DFT results

Compound	Symmetry	Case	measured	Functional	Remark	Volume [Å³ per atom]
Pt1 S6 Sn1 Ti1	P3m1, No. 156	-	-	rVV10	-	21.0
CdZnO2	I-42d	-	-	LDA	-	13.3
Ag2 Cd1 Ge1 Te4	I-42m, No. 121	-	-	r2SCAN	-	32.3
Ba1 Co1 Mn1 P2	I-4m2, No. 119	-	-	PBEsol	-	17.3
Co1 Sn1	P2_1/m, No. 11	-	-	optPBE-vdW	-	16.6
F1 Na3 Se1	Pm-3m, No. 221	-	-	r²SCAN+D3(BJ)	-	17.6
Al2 S1 Se1	P3m1, No. 156	-	-	r²SCAN+D3(BJ)	-	23.3
LaCuO3	R-3c	-	volume 11.54 Å³/atom (diffraction)	WC	-	11.4
As1 Ga3 N2	I-4m2, No. 119	-	-	optB88-vdW	-	15.4
Mn1 Pt1	Pmma, No. 51	-	Mn1 Pt1 (P4/mmm): volume 14.66 Å³/atom (diffraction)	PBEsol	-	13.8
As2 Ba1 Ca1	P-6m2, No. 187	+2% uniaxial strain parallel to [1-100]	-	HSEsol+SOC	-	30.8
Nb5 Pt2 Ta3	Amm2, No. 38	-	-	HSE06	-	17.3
Ta5 W1	Cmmm, No. 65	-	-	EAM (force field)	-	17.6
moissanite-6H (SiC)	-	-	volume 10.36 Å³/atom (6-layer polytype, diffraction)	PET-OMat-S (machine-learned potential)	-	10.5
Al3 Pt1 Ta1 Ti1	Amm2, No. 38	-	-	vdW-DF3-opt1	-	15.5
In2Al2P3As	P-4m2	-	-	HSE12s	-	23.5
Cs1 In1 Se2	C2/c, No. 15	-	-	HSE06	doubtful: it relaxed to a cell whose proportions differ from the given one's by over 8%	40.1
Al1 Au1 Hf1	Amm2, No. 38	-	-	mBEEF	-	17.5
GaAlSb2	I-42d	-	-	r²SCAN+rVV10	-	28.8
TaW2N3	Cm	-	-	PBEsol	-	10.2
Bi2 S3 Sb2	R-3m, No. 166	-	-	r²SCAN+D3(BJ)	-	27.6
sinoite (Si2N2O)	-	+0.8% biaxial strain parallel to (100)	unstrained Si2N2O (Cmc21): volume 11.82 Å³/atom (diffraction)	OFR2	-	12.1
Al3PAs2	I-4m2	-1% biaxial strain in the (001) plane	-	r2SCAN	-	21.8
Au1 Cu4 Er1	F-43m, No. 216	-	-	PBEsol	-	14.3
Pt6 Ti1 W1	P-6m2, No. 187	-	-	LDA	-	14.8
Ge2 Mg2 O8 Sn1	C2/m, No. 12	-	-	SevenNet-l3i5 (machine-learned potential)	-	11.3
Se6 Sn2 Ti1	R-3, No. 148	-	-	r²SCAN+D3(BJ)	doubtful: it relaxed to a cell whose proportions differ from the given one's by over 8%	25.1
SiSe2	Ibam	at 4 GPa	SiSe2 (Ibam) at ambient pressure: volume 28.25 Å³/atom (diffraction)	SevenNet-l3i5+D3(BJ) (machine-learned potential)	doubtful: it relaxed to a cell whose proportions differ from the given one's by over 8%	22.6
hexagonal CrSi2	-	-	volume 12.02 Å³/atom (diffraction)	MS2	-	11.6
Ge3 Si2	R3m, No. 160	-	-	PET-OMAD-S (machine-learned potential)	-	21.5
θ-MnN	I4/mmm, No. 139	-3% uniaxial strain parallel to [110]	-	r²SCAN+rVV10	-	9.0
Ca1 Rh4 Sn4 Sr3	I4mm, No. 107	-	-	r²SCAN+D3(BJ)-ATM	-	24.9